Simulation summary

WO3 (P63) was studied in DFT (LDA), where its V/N equals 11.7 Å³/atom. Experiment gives WO3 (P21/c) a volume of 13.24 Å³/atom (diffraction).

SrAg2Br4 (I422) was studied in r²SCAN+rVV10, where its V/N equals 28.0 Å³/atom.

Within DFT-r2SCAN, LiYGe (P-62m) is found to have a density of 4.56 g/cm^3, a decomposition energy ΔE_d (compound minus competing phases) of -88 meV per atom, a crystal binding energy relative to isolated atoms of 4.01 eV atom⁻¹ and a N(E_F) of 0.04 per eV per atom.

LiBF4 (Cmcm) was studied in DFT-r2SCAN, where its electronic dielectric constant equals 1.84, its min. optical phonon freq. equals 107 1/cm, its highest Γ-point phonon frequency including LO–TO splitting equals 1209 1/cm and its frequency of Li vibrating in phase with its periodic images equals 338 1/cm.

Within r²SCAN+D4, BiZnTe (R-3m) is found to have a V/N of 32.0 Å³/atom.

Within DFT-r2SCAN, Th2CH3 (R-3m) is found to have a density of 10.26 g/cm^3, a decomposition energy ΔE_d (compound minus competing phases) of 76 meV per atom, a crystal binding energy relative to isolated atoms of 4.94 eV atom⁻¹ and a N(E_F) of 0.33 per eV per atom.

Ni6SbTe2 (I4mm) was studied in DFT-r2SCAN, where its V/N equals 15.1 Å³/atom.

Within PBEsol with the coupling to phonons, Hf2O (P-3m1) is found to have a linear specific heat coefficient of 2.28 mJ/(mol K²).

Rb2LiNbO4 (P21) was studied in DFT-r2SCAN, where its net spin moment equals 0.00 μB per atom.

BiTaO4 (P21/c) was studied in DFT-r2SCAN, where its density equals 9.22 g/cm^3 and its crystal binding energy relative to isolated atoms equals 6.01 eV atom⁻¹. Measurements on BiTaO4 (phase not stated) find a density of 9.149 g/cm³ (from XRD lattice parameters).

LaMgCd (P-6m2) was studied in anisotropic Eliashberg theory in r²SCAN, where its anisotropic Migdal–Eliashberg critical temperature T_c calculated with r²SCAN equals 3.9 K.

SrGaSn (P3m1) was studied in DFT-r2SCAN, where its net spin moment equals 0.00 μB per atom.

HgO2 (C2/m) was studied in rev-vdW-DF2, where its V/N equals 15.8 Å³/atom. Experiment gives HgO2 (Pbca) a volume of 14.62 Å³/atom (diffraction).

NaZnP (Pnma) was studied in a calculation of effective masses (r²SCAN on HSE06's structure, without spin-orbit coupling), where its average hole effective mass equals 0.80 m_e, its electron density-of-states effective mass equals 1.10 m_e, its m*_e along the lightest axis equals 0.24 m_e, its electron effective mass in the heaviest direction equals 1.17 m_e, its splitting between the lowest and next conduction bands at the conduction band minimum equals 0.02 eV and its hole DOS mass equals 1.26 m_e.

Within DFT-PBEsol, TiWTc2 (Fm-3m) is found to have a phonon-limited resistivity along the most conductive direction at 300 K of 7.33 uOhm cm, an electrical resistivity anisotropy ratio (max/min) of 1.00 and a ρ(300 K) for 8 nm × 8 nm wire of 27.3 uOhm cm.

Ca2ZnN2 (I4/mmm) was studied in DFT-HSE06, where its hole density-of-states effective mass (HSE06) equals 1.45 m_e, its minimum effective mass of holes over all directions at the HSE06 level equals 0.78 m_e, its maximum effective mass of holes over all directions with the HSE06 hybrid functional equals 3.59 m_e, its minimum vertical separation between the two highest valence bands near the VBM (HSE06) equals 0.02 eV, its assured N_v*K* for holes (HSE06) equals 1.6 and its assured HSE06 hole DOS effective mass equals 1.45 m_e.

Within DFT-r2SCAN, RhPd4GaPb2 (I4/mcm) is found to have a density of 11.98 g/cm^3, a decomposition energy ΔE_d (compound minus competing phases) of 139 meV per atom, a crystal binding energy relative to isolated atoms of 4.06 eV atom⁻¹ and a N(E_F) of 0.39 per eV per atom.

CsKAg (Cmcm) was studied in DFT-r2SCAN, where its V/N equals 63.5 Å³/atom.

Li6GeBr8 (Fm-3m) was studied in r²SCAN+rVV10, where its larger of the average electron and hole effective masses equals 1.73 m_e and its electron–hole mass asymmetry (larger mean mass divided by smaller) equals 3.27.

RaPdN2 (P2/m) was studied in DFT-r2SCAN, where its V/N equals 21.3 Å³/atom.

Within DFT-r2SCAN, CaBiO2Cl (P21/m) is found to have a V/N of 19.8 Å³/atom.

Li2SrCd2 (I4/mmm) was studied in r²SCAN+rVV10, from the optical spectrum, where its free-carrier plasma frequency ω_p equals 5.67 eV.

NbPtGe (Pnma) was studied in DFT-PBEsol, where its density equals 12.68 g/cm^3 and its N(E_F) equals 0.61 per eV per atom.

Within DFT-r2SCAN, Tl3Sb (Pm-3m) is found to have an E_form of 0.00 eV atom⁻¹.